According to PBEsol, AgIn₂Sc₃Se₈ (R3m, no. 160) has an arithmetic mean of the Voigt and Reuss shear moduli of 17.32 GPa, a Young's modulus E in the Hill approximation of 47.48 GPa, a C11 of 87.56 GPa, a C12 of 45.91 GPa, a C13 of 45.82 GPa and a C33 of 102.7 GPa.
At the LDA level, Zn₂CdTe₃ (Cc, no. 9) (-0.75% biaxial strain in the (001) plane) shows a mean atomic volume of 29.2 A^3/atom.
In the lab, ZnSe (P63mc) shows a volume of 22.39 Å³/atom (diffraction). At the LDA level, wurtzite ZnSe (P63mc) shows a mean atomic volume of 21.7 A^3/atom.
According to r²SCAN, CaAl2Te4 (P4/nbm) (remark: without LO-TO splitting) has a highest Γ-point phonon frequency of 371 cm⁻¹.
In the lab, BiBaNa (P-62m) shows a volume of 36.16 Å³/atom (diffraction). According to PET-OMat-S (machine-learned potential), BiBaNa (F-43m, no. 216) has a mean atomic volume of 44.2 A^3/atom.
At the LDA level, In₂AlAg₃Pd₃Pt₃ (Cmm2, no. 35) (remark: doubtful: it includes the strain energy of another functional's geometry) shows a ΔH_f of -0.38 eV/atom.
Experiment gives unstrained ZnTe (F-43m) a volume of 28.08 Å³/atom (diffraction). At the PET-MAD-S 1.6 (machine-learned potential) level, ZnTe (P6422) (+2.25% uniaxial strain along [0001]) shows a mean atomic volume of 26.2 A^3/atom.
At the MN12-SX level, Bi₂Mg₂Sr (I4/mmm, no. 139) (-1% biaxial strain in the (001) plane) shows a calculated direct gap E_g,dir of 1.051 eV.
At the PBEsol level, Ti6HfSiC4 (P-6m2) (on the lattice of Ti6AlSiC4) shows a density of states within about 0.4 eV of the Fermi energy of 0.427 states/eV per atom.
According to GFN1-xTB (tight binding), BAl4As5 (I-4) has an arithmetic mean of the Voigt and Reuss shear moduli of 35.49 GPa, a Young's modulus E in the Hill approximation of 92.48 GPa, a C11 of 115.4 GPa, a C12 of 52.76 GPa, a C13 of 63.64 GPa and a C33 of 113.5 GPa.
According to MACE-MPA-0 (machine-learned potential), Al3Rh3NiPd2Zn3 (Imm2) (remark: doubtful: the cell is unstable against strain in DFT) has an arithmetic mean of the Voigt and Reuss shear moduli of 59.15 GPa, a Young's modulus E in the Hill approximation of 158.6 GPa, an isotropic Poisson ratio (VRH) of 0.341, a v_L (polycrystal) of 5.312 km/s, an aggregate shear-wave velocity V_S of 2.610 km/s and a Θ_D (elastic) of 365.0 K.
At the LDA level, MnNb2O6 (C2/m) shows a maximum local spin moment of 4.304 μ_B.